Calculated properties

According to r2SCAN+rVV10, LaAuSb (P63/mmc) has a dω/dP of the highest-frequency phonon of 2.6 cm-1/GPa, a Grüneisen parameter γi of the highest-wavenumber mode of 1.40, a lowest Grüneisen parameter among modes from 50 cm-1 upward of 0.7 and an incompressibility of 72 GPa.
At the r2SCAN+U level, colquiriite-type LiCaNiF6 shows a dω/dP of the highest-frequency phonon of 6.4 cm-1/GPa, a Grüneisen parameter γi of the highest-wavenumber mode of 0.78, a lowest Grüneisen parameter among modes from 50 cm-1 upward of -1.4 and an incompressibility of 71 GPa.
At the r2SCAN level, Cu2ZnO4 (I41/amd, tetragonal) shows a dω/dP of the highest-frequency phonon of 2.8 cm-1/GPa, a Grüneisen parameter γi of the highest-wavenumber mode of 0.33, a lowest Grüneisen parameter among modes from 50 cm-1 upward of -0.4 and an incompressibility of 81 GPa.
According to r2SCAN+U, orthorhombic perovskite ScCrO3 has a dω/dP of the highest-frequency phonon of 3.6 cm-1/GPa, a Grüneisen parameter γi of the highest-wavenumber mode of 1.06, a lowest Grüneisen parameter among modes from 50 cm-1 upward of -0.5 and an incompressibility of 212 GPa.
At the r2SCAN+rVV10 level, HgCdSeS (R3m, rhombohedral) shows a dω/dP of the highest-frequency phonon of 6.6 cm-1/GPa, a Grüneisen parameter γi of the highest-wavenumber mode of 1.52, a lowest Grüneisen parameter among modes from 50 cm-1 upward of 1.0 and an incompressibility of 58 GPa.
At the r2SCAN level, LaNiGa2 (Cmmm, orthorhombic) shows a dω/dP of the highest-frequency phonon of 4.5 cm-1/GPa, a Grüneisen parameter γi of the highest-wavenumber mode of 1.68, a lowest Grüneisen parameter among modes from 50 cm-1 upward of 1.1 and an incompressibility of 90 GPa.
At the r2SCAN level, InBF4 (Pnma) shows a dω/dP of the highest-frequency phonon of 1.4 cm-1/GPa, a Grüneisen parameter γi of the highest-wavenumber mode of 0.02 and an incompressibility of 18 GPa.
At the r2SCAN level, MgB7 (Imma, orthorhombic) shows a dω/dP of the highest-frequency phonon of 6.1 cm-1/GPa, a Grüneisen parameter γi of the highest-wavenumber mode of 1.11, a lowest Grüneisen parameter among modes from 50 cm-1 upward of 0.41 and an incompressibility of 188 GPa.
In experiments on CuGaTe2 (I-42d), the bulk modulus is 44 GPa (chalcopyrite). According to r2SCAN+rVV10, chalcopyrite CuGaTe2 (I-42d) has a dω/dP of the highest-frequency phonon of 5.3 cm-1/GPa, a Grüneisen parameter γi of the highest-wavenumber mode of 1.46, a lowest Grüneisen parameter among modes from 50 cm-1 upward of -1.3 and an incompressibility of 58 GPa.
At the r2SCAN level, CrAu4 (I4/m, tetragonal) shows a dω/dP of the highest-frequency phonon of 3.2 cm-1/GPa, a Grüneisen parameter γi of the highest-wavenumber mode of 2.60, a lowest Grüneisen parameter among modes from 50 cm-1 upward of 2.6 and an incompressibility of 143 GPa.
At the r2SCAN+rVV10 level, MgZnSe2 (P3m1, trigonal) shows a dω/dP of the highest-frequency phonon of 7.3 cm-1/GPa, a Grüneisen parameter γi of the highest-wavenumber mode of 1.41, a lowest Grüneisen parameter among modes from 50 cm-1 upward of -1.9 and an incompressibility of 58 GPa.
According to r2SCAN, Mg2SiSe4 (Pnma) has a dω/dP of the highest-frequency phonon of 5.8 cm-1/GPa, a Grüneisen parameter γi of the highest-wavenumber mode of 0.61, a lowest Grüneisen parameter among modes from 50 cm-1 upward of 0.0 and an incompressibility of 48 GPa.
At the r2SCAN level, HfSb (P213, cubic) shows a dω/dP of the highest-frequency phonon of 3.1 cm-1/GPa, a Grüneisen parameter γi of the highest-wavenumber mode of 1.86, a lowest Grüneisen parameter among modes from 50 cm-1 upward of 1.0 and an incompressibility of 117 GPa.
At the r2SCAN level, Gd3CCl3 (I4132) shows a dω/dP of the highest-frequency phonon of 7.5 cm-1/GPa, a Grüneisen parameter γi of the highest-wavenumber mode of 1.02, a lowest Grüneisen parameter among modes from 50 cm-1 upward of 0.4 and an incompressibility of 53 GPa.
At the r2SCAN level, full-Heusler Ni2HfSn (Fm-3m, cubic) shows a dω/dP of the highest-frequency phonon of 2.4 cm-1/GPa, a Grüneisen parameter γi of the highest-wavenumber mode of 2.32, a lowest Grüneisen parameter among modes from 50 cm-1 upward of 2.1 and an incompressibility of 169 GPa.
According to r2SCAN+U, FeNbF6 (P-1, triclinic) has a dω/dP of the highest-frequency phonon of -6.5 cm-1/GPa, a Grüneisen parameter γi of the highest-wavenumber mode of -0.11, a lowest Grüneisen parameter among modes from 50 cm-1 upward of -1.2 and an incompressibility of 11 GPa.
Experiment gives Zn2TiO4 (alloy, Fd-3m) a bulk modulus of 162 GPa (synchrotron XRD in a diamond-anvil cell). At the r2SCAN level, tetragonal Zn2TiO4 shows a dω/dP of the highest-frequency phonon of 4.4 cm-1/GPa, a Grüneisen parameter γi of the highest-wavenumber mode of 1.11, a lowest Grüneisen parameter among modes from 50 cm-1 upward of 0.1 and an incompressibility of 180 GPa.
At the r2SCAN level, inverse spinel Mg2SnO4 (Imma, orthorhombic) shows a dω/dP of the highest-frequency phonon of 5.1 cm-1/GPa, a Grüneisen parameter γi of the highest-wavenumber mode of 1.13, a lowest Grüneisen parameter among modes from 50 cm-1 upward of -0.5 and an incompressibility of 146 GPa.
At the r2SCAN+rVV10 level, CsErZnSe3 (Cmcm, orthorhombic) shows a dω/dP of the highest-frequency phonon of 3.1 cm-1/GPa, a Grüneisen parameter γi of the highest-wavenumber mode of 0.38, a lowest Grüneisen parameter among modes from 50 cm-1 upward of 0.38 and an incompressibility of 29 GPa.
At the r2SCAN level, YbPdH3 (Pm-3m, cubic) shows a dω/dP of the highest-frequency phonon of 23.9 cm-1/GPa, a Grüneisen parameter γi of the highest-wavenumber mode of 2.09, a lowest Grüneisen parameter among modes from 50 cm-1 upward of 0.35 and an incompressibility of 106 GPa.
According to r2SCAN, Tm4RhIn (F-43m) has a dω/dP of the highest-frequency phonon of 2.8 cm-1/GPa, a Grüneisen parameter γi of the highest-wavenumber mode of 1.30, a lowest Grüneisen parameter among modes from 50 cm-1 upward of 0.6 and an incompressibility of 71 GPa.
At the r2SCAN level, Y6BiO12 (R-3, rhombohedral) (remark: In frozen waves, with the same functional and other k-points, the mode nearest to the one at 115 cm⁻¹ lies at 126, so that frequency is doubtful) shows a dω/dP of the highest-frequency phonon of 6.2 cm-1/GPa, a Grüneisen parameter γi of the highest-wavenumber mode of 1.49, a lowest Grüneisen parameter among modes from 50 cm-1 upward of 0.9 and an incompressibility of 153 GPa.
According to r2SCAN, SrPd3O4 (Pm-3n, cubic) has a dω/dP of the highest-frequency phonon of 6.0 cm-1/GPa, a Grüneisen parameter γi of the highest-wavenumber mode of 1.95, a lowest Grüneisen parameter among modes from 50 cm-1 upward of 0.5 and an incompressibility of 173 GPa.
Measurements on GeTe (R3m) find a bulk modulus of 49.9 GPa. At the r2SCAN+rVV10 level, GeTe (Pnma) shows a dω/dP of the highest-frequency phonon of -2.8 cm-1/GPa, a Grüneisen parameter γi of the highest-wavenumber mode of -0.33, a lowest Grüneisen parameter among modes from 50 cm-1 upward of -1.0 and an incompressibility of 22 GPa.
At the r2SCAN+rVV10 level, K6Na3AlSb4 (P63/mmc, hexagonal) shows a dω/dP of the highest-frequency phonon of 11.1 cm-1/GPa, a Grüneisen parameter γi of the highest-wavenumber mode of 0.66, a lowest Grüneisen parameter among modes from 50 cm-1 upward of 0.5 and an incompressibility of 20 GPa.
According to r2SCAN+rVV10, ZnGaSnSb3 (Imm2, orthorhombic) has a dω/dP of the highest-frequency phonon of 6.2 cm-1/GPa, a Grüneisen parameter γi of the highest-wavenumber mode of 1.47, a lowest Grüneisen parameter among modes from 50 cm-1 upward of -1.2 and an incompressibility of 51 GPa.
According to r2SCAN, YCoSi2 (Cmcm, orthorhombic) has a dω/dP of the highest-frequency phonon of 5.5 cm-1/GPa, a Grüneisen parameter γi of the highest-wavenumber mode of 1.73, a lowest Grüneisen parameter among modes from 50 cm-1 upward of 1.1 and an incompressibility of 131 GPa.
At the r2SCAN level, La2AlN3 (C2/c, monoclinic) shows a dω/dP of the highest-frequency phonon of 7.3 cm-1/GPa, a Grüneisen parameter γi of the highest-wavenumber mode of 1.09, a lowest Grüneisen parameter among modes from 50 cm-1 upward of 0.51 and an incompressibility of 131 GPa.
At the r2SCAN level, Sc2C (P-3m1, trigonal) shows a dω/dP of the highest-frequency phonon of 6.0 cm-1/GPa, a Grüneisen parameter γi of the highest-wavenumber mode of 1.11, a lowest Grüneisen parameter among modes from 50 cm-1 upward of 0.77 and an incompressibility of 80 GPa.
At the r2SCAN level, Ba2Ge (Pnma) shows a dω/dP of the highest-frequency phonon of 6.4 cm-1/GPa, a Grüneisen parameter γi of the highest-wavenumber mode of 1.10, a lowest Grüneisen parameter among modes from 50 cm-1 upward of -0.1 and an incompressibility of 23 GPa.
According to r2SCAN, HfMnSi (Pnma, orthorhombic) has a dω/dP of the highest-frequency phonon of 4.2 cm-1/GPa, a Grüneisen parameter γi of the highest-wavenumber mode of 1.48, a lowest Grüneisen parameter among modes from 50 cm-1 upward of 0.5 and an incompressibility of 137 GPa.
According to r2SCAN, MgAg2Zn (Fm-3m, cubic) has a dω/dP of the highest-frequency phonon of 4.9 cm-1/GPa, a Grüneisen parameter γi of the highest-wavenumber mode of 1.79, a lowest Grüneisen parameter among modes from 50 cm-1 upward of 1.79 and an incompressibility of 88 GPa.